GGA-PBEsol run on ordered Nb0.8Ta0.2N in P-6m2, +2% uniaxial deformation along [0001] finished: density of electronic states g(E) within roughly 0.2 eV on either side of the Fermi level = 0.082 states/eV per atom, total energy per atom referenced to zero strain = 9.602 meV per atom, uniaxial stress (tension positive) = 14.67 GPa
GGA-PBEsol run on ordered Ti0.75Zr0.25Si in Pmmm, under biaxial strain of +0.8% in the (010) plane finished: density of electronic states g(E) within roughly 0.2 eV on either side of the Fermi level = 0.553 states/eV per atom, total energy per atom referenced to zero strain = 1.145 meV per atom, avg. in-plane stress (+ = tension) = 1.645 GPa
r2SCAN meta-GGA run on TaNbC2 in P-6m2 finished: formation energy per atom = -0.58 eV atom⁻¹
GGA-PBE run on spinel Ni2ZnO4, spin-polarized, FM finished: density of electronic states g(E) within roughly 0.4 eV on either side of the Fermi level = 0.514 states/eV per atom, spin polarisation near the Fermi level = 90.41 %, maximum atom-resolved spin moment = 0.795 μB
PBE+U run on FeTl2MgF7 in Imma finished: computed E_CBM − E_VBM over the mesh k-points only (may exceed the true E_g, taken as 0 if below 0.1 eV) = 2.80 eV
GGA-PBE run on In3CoLu2 in P6_3/mmc, spins antiparallel between neighbouring (0001) planes finished: net magnetization = 0.00 μ_B/atom
r2SCAN+rVV10 run on Sn3Se5S, two-dimensional crystal, biaxial in-plane strain ε = +2% (remark: doubtful) finished: electron affinity χ = 5.28 eV
DFT-LDA run on LiSbO2 in P3m1 finished: cell volume per atom = 14.2 Å³/atom
GGA-PBE run on PbSi4C5 in R3m finished: lowest zone-center optical phonon frequency (negative if imaginary) = 79.65 1/cm
PW91 run on orthorhombic barium titanate, P = 4 GPa finished: cell volume per atom = 12.9 Å³/atom; vs measured: BaTiO3 (Amm2) at ambient pressure: volume = 12.87 Å³/atom (diffraction)
MACE-MPA-0+D3(BJ) (machine-learned potential) run on CdSiO3 in R32 finished: formation energy per atom = -2.03 eV atom⁻¹; vs measured: CdSiO3 (monoclinic, P21/c): formation enthalpy = -1189 kJ/mol (298 K)
GGA-PBEsol run on zinc-blende aluminum phosphide finished: ν_H = 0.276, Vickers hardness (empirical model) = 6.911 GPa, longitudinal sound speed in the polycrystalline material = 7.934 km s⁻¹, transverse acoustic velocity v_T in polycrystalline form = 4.413 km s⁻¹, Debye temperature from elastic wave velocities = 534.8 K; vs measured: Knoop hardness = 500 kgf/mm², or 4.9 GPa (zincblende, 300 K), Debye temperature = 687 K (300 K)